HSE06 hybrid DFT run on SrMoS4 (strontium molybdenum sulfide) [I41/amd] finished: density = 2.937 g/cm³, mean distance to the nearest neighbour = 2.319 Å, lattice constant a = 9.615 Å, lattice constant c = 7.630 Å, mean distance from the S site to its first shell of neighbours = 2.169 Å
HSE06 hybrid DFT run on ordered In0.8Al0.2P0.8Sb0.2 [Imm2] finished: onset of strong absorption (10 per μm) = 2.506 eV, reflectance at 589 nm = 30.74 %, refractive index at 589 nm = 3.466, extinction coefficient at 589 nm = 0.270, refractive index at 193 nm = 1.438, extinction coefficient at 193 nm = 2.595
DSH run on α-N [Pa-3], started as P213 finished: computed smallest direct gap = 15.09 eV; vs experimental value: N2 (Pa-3): optical gap 8.5 eV (film, 6 K, VUV absorption)
HSE06 hybrid DFT run on C12H4Br4Se2S4 [P-1] finished: computed band gap = 0.21 eV